crystal	symmetry	case	theory	remark	result	measured
orthorhombic RuSrO₃	Imma, no. 74	-	r²SCAN	-	density of electronic states g(E) within roughly 0.2 eV on either side of the Fermi level 0.241 states/eV per atom; spin polarization near E_F -99.06 %; highest spin moment of any atom 1.252 Bohr magnetons	RuSrO3 (Pnma): ordered moment = 1.4 μB (for Ru, at a low temperature, by neutron diffraction, on a powder)
hexagonal W₃Nb₂C₂N₃	P6̄m2, no. 187	-	HSE	-	density of electronic states g(E) within roughly 0.2 eV on either side of the Fermi level 0.155 states/eV per atom	-
orthorhombic In₃CuLa₄	Pmm2, no. 25	-1% uniaxial strain along [010]	r²SCAN	-	density of electronic states g(E) within roughly 0.2 eV on either side of the Fermi level 0.862 states/eV per atom; elastic strain energy 0.397 meV atom⁻¹; tension-positive uniaxial stress -0.369 GPa	-
cubic MnZr₃O	Pm3̄m, no. 221	-	HSE	-	density of electronic states g(E) within roughly 0.2 eV on either side of the Fermi level 0.510 states/eV per atom; spin polarization near E_F -30.78 %; highest spin moment of any atom 4.423 Bohr magnetons	-
B2 AlIr	-	+0.75% biaxial strain in the (110) plane	GGA-PBEsol	-	density of electronic states g(E) within roughly 0.2 eV on either side of the Fermi level 0.283 states/eV per atom; average Fermi velocity 3.548 10⁵ m/s; elastic strain energy 1.991 meV atom⁻¹; average of the two in-plane principal stresses (tension taken as positive) 3.154 GPa	-
tetragonal AuCuPd₂	P4/mmm, no. 123	-	HSE	doubtful: it relaxed to a cell whose proportions differ from the given one's by over 8%	density of electronic states g(E) within roughly 0.2 eV on either side of the Fermi level 0.266 states/eV per atom; average Fermi velocity 7.762 10⁵ m/s	-
monoclinic Au₅Ta	C2/m, no. 12	+3% biaxial strain in the (001) plane	r²SCAN+D3(BJ)-ATM	-	density of electronic states g(E) within roughly 0.2 eV on either side of the Fermi level 0.488 states/eV per atom; elastic strain energy 16.43 meV atom⁻¹; average of the two in-plane principal stresses (tension taken as positive) 4.838 GPa	-
hexagonal NiTiP	P6̄m2, no. 187	-	HISS	-	density of electronic states g(E) within roughly 0.2 eV on either side of the Fermi level 0.497 states/eV per atom; average Fermi velocity 3.857 10⁵ m/s	-
cubic Pd₇V	Fm3̄m, no. 225	-	r²SCAN+rVV10	-	density of electronic states g(E) within roughly 0.2 eV on either side of the Fermi level 1.261 states/eV per atom; spin polarization near E_F 44.77 %; highest spin moment of any atom 2.124 Bohr magnetons	-
V5Pt	Cmmm	-	GGA-PBEsol	-	density of electronic states g(E) within roughly 0.2 eV on either side of the Fermi level 0.719 states/eV per atom; G_VRH 94.91 GPa; Young's modulus E in the Hill approximation 250.0 GPa; Poisson's ratio ν_H in the Hill approximation 0.317; longitudinal sound velocity v_l (polycrystalline) 6.119 km/s; polycrystalline transverse sound velocity 3.166 km/s	-
orthorhombic SnGaAu₂Sr	Imm2, no. 44	-	r²SCAN+rVV10	-	density of electronic states g(E) within roughly 0.2 eV on either side of the Fermi level 0.437 states/eV per atom	-
rhombohedral MoNbZr₂C₃	R3m, no. 160	on the lattice of Ta2NbMoC3	LDA (VWN)	-	density of electronic states g(E) within roughly 0.2 eV on either side of the Fermi level 0.438 states/eV per atom	-